Computed values

Task: estimate the revPBE result for GeN8Si5 (I-4, tetragonal).
Answer: V/N 10.2 Å³/atom

Task: estimate the DFT (r2SCAN) result for O2V(B) (C2/m, monoclinic).
Answer: V/N 11.3 Å³/atom
As measured, VO2 (C2/m) has a volume of 11.42 Å³/atom (diffraction).

Q: What does SevenNet-0 (machine-learned potential) give for MnO3Sr2 (Immm, orthorhombic)?
A: The V/N is 15.7 Å³/atom.

Task: estimate the vdW-DF-C09 result for NbOS (Cmmm, orthorhombic).
Answer: V/N 15.3 Å³/atom

Task: estimate the DFT-PBEsol result for Ba2SrTi3O9 (Cmm2) (-2.4% biaxial strain in the (010) plane).
Answer: V/N 12.0 Å³/atom

Task: estimate the DFT-PBEsol result for AuBiTe2 (P3m1, trigonal).
Answer: V/N 35.5 Å³/atom

Q: What does DFT-PBE give for NbPtYZn (Pm, monoclinic) (-0.5% biaxial strain in the (001) plane)?
A: The V/N is 19.5 Å³/atom.

Task: estimate the CHGNet 0.3.0 (machine-learned potential) result for BFe (Pnma, orthorhombic) (-1.5% uniaxial strain along [100]).
Answer: V/N 8.0 Å³/atom
In experiments on unstrained BFe (Pnma), the volume is 8.23 Å³/atom (300 K, diffraction).

Task: estimate the DFT-PBE result for Cu2Ir (P-3m1, trigonal).
Answer: V/N 13.1 Å³/atom

Task: estimate the DFT (LDA) result for CrB-type BNi.
Answer: V/N 7.6 Å³/atom
When it is measured, the volume is 8.02 Å³/atom (diffraction).

Task: estimate the PET-OMat-S (machine-learned potential) result for cubic double perovskite Sr2MnWO6 (Fm-3m).
Answer: V/N 13.6 Å³/atom
As measured, Sr2MnWO6 (P21/c) has a volume of 12.92 Å³/atom (diffraction).

Task: estimate the PET-OMAD-S (machine-learned potential) result for GeN4Si2 (Pm, monoclinic) (-0.75% biaxial strain in the (010) plane).
Answer: V/N 11.0 Å³/atom

Task: estimate the DFT-PBEsol result for CaHf2O6Pb (P4/mmm, tetragonal).
Answer: V/N 13.6 Å³/atom

Task: estimate the DFT (r2SCAN) result for IrMoO5 (Amm2, orthorhombic) (-2.4% biaxial strain in the (001) plane).
Answer: V/N 12.6 Å³/atom

Task: estimate the RPBE result for CoTi (Pm-3m, cubic).
Answer: V/N 13.7 Å³/atom

Task: estimate the DFT-PBE result for CdHgSSe (P3m1, trigonal).
Answer: V/N 28.4 Å³/atom